BeCdSeTe [I2₁2₁2₁] by LDA -> volume 23.7 Å³ per atom
tungsten [P6/mmm] by GAM -> volume 16.3 Å³ per atom [observed: W (Im-3m): volume 15.85 Å³/atom (298 K, diffraction)]
baddeleyite-type TiO2 [P21/c] by PET-OMAD-S (machine-learned potential) -> volume 9.5 Å³ per atom [observed: volume 8.68 Å³/atom (diffraction)]
Ta5Zr [Cmmm] by r²SCAN+SOC -> volume 18.8 Å³ per atom